Computed values

r2SCAN meta-GGA gives Pt4AcCa (space group F-43m) a bulk modulus of 144 GPa.
optB86b-vdW predicts that TaBSe (space group R-3m) has a net moment of 0.00 μB per atom.
Boltzmann equation in r²SCAN+rVV10, with Cl's mass set to 126.9 predicts that Bi2LaO4Cl (space group P4/mmm) (temperature: 300, mass of: Cl, mass: 126.9) has a mean lattice thermal conductivity at 300 K by the Boltzmann equation in r2SCAN, with one element's mass changed of 5.48 W/(m K), a lattice thermal conductivity in its best direction at 300 K by the Boltzmann equation in r2SCAN, with one element's mass changed of 7.38 W/(m K), a lattice thermal conductivity in its worst direction at 300 K by the Boltzmann equation in r2SCAN, with one element's mass changed of 1.66 W/(m K), a ratio of the best direction's lattice thermal conductivity to the worst's at 300 K by the Boltzmann equation in r2SCAN, with one element's mass changed of 4.45, a mean lattice thermal conductivity with one isotope of each element at 300 K by the Boltzmann equation in r2SCAN, with one element's mass changed of 5.50 W/(m K) and a mean width of the phonons, as a share of their frequency, at 300 K by the Boltzmann equation in r2SCAN, with one element's mass changed of 3.01 %.
Boltzmann equation in r²SCAN gives Nb4SnBa6O18 (space group R-3m) a share of the lattice thermal conductivity that is tunnelling between modes at 300 K by the Boltzmann equation in r2SCAN of 17.36 %, a ratio of the best direction's lattice thermal conductivity to the worst's at 300 K by the Boltzmann equation in r2SCAN of 1.56, a lattice thermal conductivity in its worst direction at 300 K by the Boltzmann equation in r2SCAN of 2.15 W/(m K), a mean width of the phonons, as a share of their frequency, at 300 K by the Boltzmann equation in r2SCAN of 2.29 % and a mean lattice thermal conductivity in r2SCAN at 300 K of 2.95 W/(m K).
HSE06 hybrid DFT predicts that In2CdCu2Se5 (space group Cm) has a net moment of 0.00 μB per atom.
Measurements on PbS (Fm-3m) find a refractive index of 4.1. HSE06, on the structure from r²SCAN+rVV10, of the electrons alone, at long wavelengths gives lead sulfide (space group Pnma) a birefringence in HSE06 of 0.376 and a refractive index in HSE06 of 3.319.
r²SCAN+U predicts that CuAsO4 (space group C2/c) has a volume of 13.5 Å³ per atom.
DFT-LDA gives the (110) surface of BaCuSn2 (space group Cmcm) a work function of 3.03 eV.
r²SCAN+rVV10 predicts that NaYP4O12 (space group Cc) has a density of 3.22 g/cm³ and a cohesive energy of 5.67 eV/atom.
a learned potential, harmonic, on a structure that the potential relaxed and DFT didn't gives Al4Ta2C5 (space group R-3m) a lowest optical phonon at Γ (negative if imaginary) by a learned potential of 107 cm⁻¹, a highest phonon at Γ without the LO shift by a learned potential of 852 cm⁻¹, a lowest phonon among the waves that double the cell (negative if imaginary) by a learned potential of 42 cm⁻¹, a most imaginary phonon (negative, or 0 if there is none) by a learned potential of 0 cm⁻¹, a top of the phonon spectrum by a learned potential of 900 cm⁻¹ and a mean phonon frequency by a learned potential of 449 cm⁻¹.
r2SCAN meta-GGA gives the (201) surface of Ta3Si2 (space group P4/mbm) a surface energy of 2.16 J/m².
r²SCAN with the coupling to phonons predicts that InYCa (space group P63/mmc) has a Sommerfeld coefficient γ in r2SCAN, with any correction for spin-orbit coupling of 1.03 mJ/(mol K²).
r2SCAN meta-GGA gives Ti2Ba2O5 (space group P4/mmm) an energy of formation of -3.14 eV per atom.
r²SCAN+U with the gap of HSE06, with independent particles gives cubic spinel cobalt ferrite a film's extinction coefficient k at 248 nm of 1.22 and a film's refractive index n at 248 nm of 2.65.
r²SCAN+rVV10 gives the MgHo4S7 (001) surface (space group Cm) a surface energy of 0.93 J/m².
Experiment gives Bi2Ba3TeO9 (P-3c1) a volume of 16.41 Å³/atom (diffraction). r²SCAN+rVV10 gives Bi2Ba3TeO9 (space group P-3c1) a volume of 16.3 Å³ per atom.